Calculated properties

| compound | space group | case | method | remark | result | measured |
|---|---|---|---|---|---|---|
| SnGe5C2 | R3m | +0.75% biaxial strain in the (0001) plane | DFT (PBEsol) | - | average DOS within approximately ±0.2 eV of the Fermi level 0.103 states/eV per atom; energy relative to the unstrained structure 1.104 meV/atom; avg. in-plane stress (+ = tension) 1.255 GPa | - |
| BaCu2Sn intermetallic | R-3m, no. 166 | using the BaAu2Sn cell parameters | r2SCAN meta-GGA | - | average DOS within approximately ±0.2 eV of the Fermi level 0.290 states/eV per atom; avg. Fermi velocity vF 6.569 10⁵ m/s; Drude plasma energy ħω_p averaged over directions 3.618 eV; ab-plane unscreened plasma frequency 4.211 eV; orientationally averaged ρλ figure of merit 27.25 10⁻¹⁶ Ω m²; ρλ figure of merit for basal-plane transport 20.93 10⁻¹⁶ Ω m² | - |
| HfBC | P6_3/mmc, no. 194 | - | DFT-LDA | - | average DOS within approximately ±0.2 eV of the Fermi level 0.362 states/eV per atom | - |
| Ti2ZrZn intermetallic | P4mm, no. 99 | - | DFT (PBEsol) | - | average DOS within approximately ±0.2 eV of the Fermi level 1.046 states/eV per atom; avg. Fermi velocity vF 2.479 10⁵ m/s; GH 42.96 GPa; E_Hill 114.5 GPa; second-order elastic constant C11 168.6 GPa; second-order elastic constant C12 65.53 GPa | - |
| VCu7 intermetallic | Fm-3m, no. 225 | - | DFT (PBEsol) | - | average DOS within approximately ±0.2 eV of the Fermi level 0.644 states/eV per atom; electron spin polarization in an energy window around EF 25.35 %; GH 49.73 GPa; E_Hill 135.1 GPa; second-order elastic constant C11 189.6 GPa; second-order elastic constant C12 144.2 GPa | - |
| Pt3Zn2Al intermetallic | Cmmm, no. 65 | - | r2SCAN meta-GGA | - | average DOS within approximately ±0.2 eV of the Fermi level 0.255 states/eV per atom | - |
| Mg2AsCl | P4/mmm | - | vdW-DF2 | - | average DOS within approximately ±0.2 eV of the Fermi level 0.162 states/eV per atom; avg. Fermi velocity vF 3.451 10⁵ m/s; GH 27.07 GPa; E_Hill 66.39 GPa; second-order elastic constant C11 66.27 GPa; second-order elastic constant C12 22.40 GPa | - |
| TaRu2Pt intermetallic | I-4m2, no. 119 | - | rev-vdW-DF2 | - | average DOS within approximately ±0.2 eV of the Fermi level 0.670 states/eV per atom; avg. Fermi velocity vF 3.928 10⁵ m/s | - |
| L12 Ni3Pd | Pm-3m, no. 221 | - | DFT (PBEsol) | - | average DOS within approximately ±0.2 eV of the Fermi level 1.630 states/eV per atom; avg. Fermi velocity vF 2.622 10⁵ m/s; electron spin polarization in an energy window around EF -77.33 %; GH 98.00 GPa; E_Hill 255.8 GPa; second-order elastic constant C11 303.8 GPa | - |
| ScZr3N | Pm-3m | - | SOGGA11 | - | average DOS within approximately ±0.2 eV of the Fermi level 0.976 states/eV per atom | - |
| calcium silver phosphide CaAg4P2 | Cmmm, no. 65 | (001) plane strained biaxially by +1.6% | vdW-DF-C09 | - | average DOS within approximately ±0.2 eV of the Fermi level 0.259 states/eV per atom; energy relative to the unstrained structure 3.611 meV/atom; avg. in-plane stress (+ = tension) 1.925 GPa | - |
| Ba2RuZnO6 | Fm-3m | +2% uniaxial strain along [111] | HSE06 hybrid DFT | not the ground state; doubtful: the run may have ended in a false, metastable or unconverged electronic or spin state | average DOS within approximately ±0.2 eV of the Fermi level 0.309 states/eV per atom; energy relative to the unstrained structure -2.748 meV/atom | - |
| FePt2Rh intermetallic | I-4m2, no. 119 | under 4 GPa | WC | - | average DOS within approximately ±0.2 eV of the Fermi level 1.258 states/eV per atom; avg. Fermi velocity vF 2.647 10⁵ m/s; electron spin polarization in an energy window around EF 4.65 %; highest spin moment of any atom 3.029 Bohr magnetons | - |
| TaMoCN | R3m, no. 160 | using the TaNbCN cell parameters | r2SCAN+SOC | - | average DOS within approximately ±0.2 eV of the Fermi level 0.363 states/eV per atom; avg. Fermi velocity vF 5.497 10⁵ m/s | - |
| calcium copper zinc boride CaCu2Zn2B | P4/mmm, no. 123 | using the CaRu2Zn2B cell parameters | HISS | - | average DOS within approximately ±0.2 eV of the Fermi level 0.214 states/eV per atom | - |
| B19 TiPd | - | - | DFT (PBEsol) | - | average DOS within approximately ±0.2 eV of the Fermi level 1.165 states/eV per atom; avg. Fermi velocity vF 2.917 10⁵ m/s | - |
| cubic ReO3 | Pm-3m | - | r2SCAN meta-GGA | - | average DOS within approximately ±0.2 eV of the Fermi level 0.209 states/eV per atom; avg. Fermi velocity vF 9.090 10⁵ m/s; Drude plasma energy ħω_p averaged over directions 5.878 eV; orientationally averaged ρλ figure of merit 12.93 10⁻¹⁶ Ω m² | plasma energy 5.5 eV (by Drude analysis of optical data, on a bulk sample) |
| Ba2MnZn2As2O2 | I4/mmm | +0.5% biaxial strain in the (001) plane | r2SCAN+rVV10 | - | average DOS within approximately ±0.2 eV of the Fermi level 0.054 states/eV per atom; electron spin polarization in an energy window around EF 43.87 %; highest spin moment of any atom 4.177 Bohr magnetons; energy relative to the unstrained structure 0.502 meV/atom; avg. in-plane stress (+ = tension) 0.842 GPa | - |
| CuZnSb | Cmcm | - | optPBE-vdW | doubtful | average DOS within approximately ±0.2 eV of the Fermi level 0.311 states/eV per atom | - |
| TiRhAl2 intermetallic | P-6m2, no. 187 | using the TiAgAl2 cell parameters | BEEF-vdW | - | average DOS within approximately ±0.2 eV of the Fermi level 0.934 states/eV per atom; avg. Fermi velocity vF 2.808 10⁵ m/s | - |
| TiWS2Se2 | P-3m1, no. 164 | under 6 GPa | r2SCAN+D3(BJ) | - | average DOS within approximately ±0.2 eV of the Fermi level 0.312 states/eV per atom | - |
| InAlAsP | Pmmn | - | r2SCAN-L | doubtful: the cells may differ in a second way, such as a distortion that only some of them made, so their differences needn't come from the stated change | average DOS within approximately ±0.2 eV of the Fermi level 0.473 states/eV per atom | - |
| ZrNbZn intermetallic | I4mm, no. 107 | - | DFT (PBEsol) | doubtful | average DOS within approximately ±0.2 eV of the Fermi level 0.948 states/eV per atom; avg. Fermi velocity vF 2.928 10⁵ m/s | - |
| calcium zinc silicide CaZnSi3 | I4mm, no. 107 | - | rev-vdW-DF2 | - | average DOS within approximately ±0.2 eV of the Fermi level 0.287 states/eV per atom | - |